Calculations on Sb2Se2Te (R-3m, no. 166) with DFT (LDA) yield a mean atomic volume of 27 A^3/atom. As measured, Sb2Se2Te (R3m) has a volume of 28.79 Å³/atom (diffraction).
Calculations on Y2GaInN4 (R3m, no. 160) with DFT-PBEsol yield a mean atomic volume of 13 A^3/atom.
Calculations on KFe2S6 (Fd-3m, no. 227) (under 4 GPa pressure) with MACE-MPA-0 (machine-learned potential) (remark: not the ground state) yield a mean atomic volume of 19 A^3/atom.
With DFT-PBEsol, we obtain for LiIrF6 (R-3, no. 148) (remark: doubtful) a mean atomic volume of 13 A^3/atom. Experimentally, LiIrF6 (R-3) has a volume of 12.60 Å³/atom (diffraction).
With WC, we obtain for ZnGaPS (R3m) (-0.5% biaxial strain in the (0001) plane) a mean atomic volume of 20 A^3/atom.
Calculations on 8H-SiC (+1.5% uniaxial strain parallel to [11-20]) with Tersoff (force field) yield a mean atomic volume of 10 A^3/atom. Measurements on unstrained SiC (8-layer polytype, P63mc) find a volume of 10.34 Å³/atom (diffraction).
Calculations on NbN (I4_1md, no. 109) with DFT-r2SCAN yield a mean atomic volume of 11 A^3/atom. When NbN (Fm-3m) is measured, the volume is 10.50 Å³/atom (diffraction).
Calculations on WCr3Al2C2 (P3m1) with PET-OMat-S (machine-learned potential) yield a mean atomic volume of 12 A^3/atom.
With DFT-PBE, we obtain for HfGeSi2O8 (P3m1, no. 156) (under 1.5 GPa pressure) a mean atomic volume of 21 A^3/atom.
With WC, we obtain for rock-salt SnAs (Fm-3m, no. 225) a mean atomic volume of 23 A^3/atom.
With SevenNet-0+D3(BJ) (machine-learned potential), we obtain for Mg4CdZnO6 (P2/m) (at 12 GPa) a mean atomic volume of 9 A^3/atom.
Calculations on Li3Ni3AgO8 (R-3m, no. 166) (under 5 GPa pressure) with DFT-PBEsol yield a mean atomic volume of 9 A^3/atom.
Calculations on MoSSe (P-6m2, no. 187) with DFT (LDA) yield a mean atomic volume of 18 A^3/atom.
With DFT-PBEsol, we obtain for AgCu2Al (F-43m) (at 1.5 GPa) a mean atomic volume of 13 A^3/atom.
With MEAM (force field), we obtain for Pd (Fm-3m) (-1% biaxial strain in the (110) plane) a mean atomic volume of 15 A^3/atom. As measured, unstrained Pd (Fm-3m) has a volume of 14.71 Å³/atom (diffraction).
With PW91, we obtain for L21 MnNi2In a mean atomic volume of 14 A^3/atom. In the lab, it shows a volume of 14.01 Å³/atom (diffraction).